Computed values

Crystal	Space group	experimental value	Theory	Remark	Result
SrCrAs	P4/nmm	-	r2SCAN	-	max. atomic moment 3.73 μB; μ_0M_s 0.00 T; absolute DOS spin polarization at E_F 0.0 %; energy by which FM order is favored over the best competing order -428 meV per magnetic atom
Ni₂O₆Te	P4₂/mnm, no. 136	-	r2SCAN+U	the magnetic order is undecided	max. atomic moment 1.20 μB; μ_0M_s 0.26 T; absolute DOS spin polarization at E_F 100 %; energy by which FM order is favored over the best competing order 1.9 meV per magnetic atom
EuIF	R-3m	-	r2SCAN+rVV10	the magnetic order is undecided	max. atomic moment 6.72 μB; μ_0M_s 0.97 T; energy by which FM order is favored over the best competing order 0.0 meV per magnetic atom
sodium lithium nickel fluoride (NaLiNi₂F₆)	R3, no. 146	-	r2SCAN+U	-	max. atomic moment 1.74 μB; μ_0M_s 0.00 T; energy by which FM order is favored over the best competing order -31 meV per magnetic atom
zinc nickel oxide (ZnNi₂O₄)	I4₁/amd, no. 141	-	r2SCAN+U	the magnetic order is undecided	max. atomic moment 0.99 μB; μ_0M_s 0.34 T; energy by which FM order is favored over the best competing order 2 meV per magnetic atom
beta-Cr2N	P-31m	-	PBE	-	max. atomic moment 0.91 μB; μ_0M_s 0.00 T; absolute DOS spin polarization at E_F 0.0 %; energy by which FM order is favored over the best competing order -6 meV per magnetic atom
potassium cobalt vanadium oxide (K₂CoVO₅)	P2₁, no. 4	-	r2SCAN+U	-	max. atomic moment 2.74 μB; μ_0M_s 0.00 T; energy by which FM order is favored over the best competing order -170 meV per magnetic atom
Ag₂FeKO₈V₂	P3̄, no. 147	ordered moment = 3 μB (for Fe, 1.5 K, neutron powder diffraction)	r2SCAN+U	-	max. atomic moment 4.03 μB; μ_0M_s 0.00 T; energy by which FM order is favored over the best competing order -1 meV per magnetic atom
cesium technetium phosphide (CsTcP)	P4/nmm, no. 129	-	r2SCAN	the magnetic order is undecided	max. atomic moment 0.42 μB; μ_0M_s 0.00 T; absolute DOS spin polarization at E_F 0.0 %; energy by which FM order is favored over the best competing order 0.0 meV per magnetic atom
manganese gold oxide (Mn₃AuO₆)	P2/m, no. 10	-	r2SCAN+U	-	max. atomic moment 3.34 μB; μ_0M_s 0.96 T; absolute DOS spin polarization at E_F 39 %; energy by which FM order is favored over the best competing order 19 meV per magnetic atom
K3Na2Mn2I9	R3	-	r2SCAN	-	max. atomic moment 4.43 μB; μ_0M_s 0.15 T; energy by which FM order is favored over the best competing order 0.0 meV per magnetic atom
Eu2RuH6	Fm-3m	-	r2SCAN	-	max. atomic moment 6.76 μB; μ_0M_s 1.57 T; energy by which FM order is favored over the best competing order 14 meV per magnetic atom